Calculated properties

| formula | space group | system | functional | result | experiment |
|---|---|---|---|---|---|
| GaCo5Sc2B2 | P4/mbm | - | DFT (r2SCAN) | volume 11.1 Å³/atom | - |
| Ni2HfCe | Amm2 | (0 0 1) slab | RPA, on RPBE's structures | adsorption energy of CO in the RPA -1.82 eV | - |
| K3BP2 | C2/c | (1 1 1) slab | r2SCAN+rVV10 | surface energy 0.34 J/m2 | - |
| manganese | P4132 | - | DFT (r2SCAN) | volume 14.3 Å³/atom | volume = 12.59 Å³/atom (diffraction) |
| calcium orthostannate | Pbam | start: r²SCAN | GW (G0W0 from r2SCAN) | calculated band gap 5.18 eV | band gap = 5.05 eV |
| CuYSi2 | Cmcm | (1 1 0) slab | DFT (r2SCAN) | surface energy 1.27 J/m2 | - |
| Sn3GeO5 | P21 | - | DFT (r2SCAN) | net magnetic moment 0.00 μB/atom | - |
| barium disulfide | C2/c | - | an optimally tuned hybrid (PBE-based, with a spin-orbit correction) | calculated excess of the least direct gap over the band gap, by the optimally tuned hybrid 0.02 eV | - |
| ordered Mg0.75Hg0.25S | I-42m | - | hybrid DFT (HSE06) | calculated least direct gap 3.20 eV; calculated band gap with spin-orbit coupling 3.17 eV | - |
| MgZnS2 | P-4m2 | - | RPA on RPBE's orbitals, for r2SCAN+rVV10's lowest face | surface energy by the RPA 0.65 J/m² | - |
| Hf4C3O | Cmmm | - | DFT (r2SCAN) | formation energy -1.57 eV/atom | - |
| TlPm4Te3 | Cmmm | - | r2SCAN+rVV10 | formation energy -1.43 eV/atom | - |
| Ta3Te2 | I4/mmm | - | vdW-DF-cx | density 12.11 g/cm³; energy above competing phases 1 meV/atom; states at Fermi level 0.48 per eV per atom | - |
| OsMo2B2 | P4/mbm | - | DFT (r2SCAN) | formation energy -0.26 eV/atom | - |
| La17CrSn6O36 | P1 | - | DFT (r2SCAN) | density 5.96 g/cm³; energy above competing phases 134 meV/atom; cohesive energy 6.26 eV/atom | - |
| ordered TiGe0.125Si0.875 | P-1 | - | OFR2 | density 4.59 g/cm³; states at Fermi level 0.25 per eV per atom | - |
| Ca3FeAlSi3O12 | Ia-3 | ion: Cu, by: interstitial, directions: 1 | a search for hops corrected in HSE06 (with a learned potential, which alone relaxed some or all structures) | migration barrier for interstitial Cu along the easiest path, by HSE06 0.362 eV | - |
| SnHgAg2Te4 | I-42m | - | r2SCAN+rVV10 | shear modulus 13 GPa; Young's modulus 34 GPa | - |
| beta-tin monosulfide | Cmcm | (1 1 1) slab | r2SCAN+rVV10 | surface energy 0.33 J/m2 | - |
| Ni3(O2)4 | R-3 | - | DFT (r2SCAN) | bulk modulus 145 GPa | - |
| CuLaBaSe3 | Pnma | - | DFT (r2SCAN) | volume 28.2 Å³/atom | - |
| PdNaRbSb2 | Cmcm | - | r2SCAN+rVV10 | formation energy -0.50 eV/atom | - |
| Ta4Ba3O12 | Im-3m | - | hybrid DFT (HSE06) | bulk modulus in HSE06 207 GPa; shear modulus in HSE06 119 GPa; Young's modulus in HSE06 299 GPa | - |
| GaNi4Fe3 | I4/mmm | V_Fe^0 defect | DFT (r2SCAN) | change of the net moment by a vacancy -2.82 μB | - |
| Au2Pd3Mg3 | Pmmm | - | DFT (r2SCAN) | bulk modulus 119 GPa | - |
| orthorhombic CaZrO3 | Pnma | - | hybrid DFT (HSE06) | volume 12.8 Å³/atom | volume = 12.87 Å³/atom (diffraction) |
| Cu2SrGeS4 | P3221 | - | DFT (r2SCAN) | volume 20.7 Å³/atom | Cu2SrGeS4 (P32): volume = 20.81 Å³/atom (diffraction) |
| rhombohedral YOF | R-3m | (0001) surface | the study of adsorption in HSE06 (starting from r2SCAN's structures) | adsorption energy of H2O by HSE06 -0.49 eV; adsorption energy of NH3 by HSE06 -0.50 eV; adsorption energy of H2O less that of NH3 by HSE06 0.02 eV | - |
| CeNBr | P4/nmm | N_i defect | the study of a defect (r2SCAN, against HSE06's band edges) | defect's formation energy in mid-gap, under the growth that favours it 3.30 eV; interstitial's formation energy in mid-gap, from its element 2.35 eV | - |
| farringtonite magnesium phosphate | - | - | r2SCAN+rVV10 | bulk modulus 85 GPa | bulk modulus = 81.6 GPa (chopinite (Mg-sarcopside), Mg3(PO4)2-II, powder, 300 K, synchrotron energy-dispersive XRD) |
| CrV72Ge23N24 | Fmm2 | - | DFT (r2SCAN) | density 6.73 g/cm³; energy above competing phases 21 meV/atom; cohesive energy 5.33 eV/atom; states at Fermi level 0.61 per eV per atom | - |
| Cd4Te2SeS | I-42m | (110) surface | r2SCAN+rVV10 | surface energy 0.41 J/m2 | - |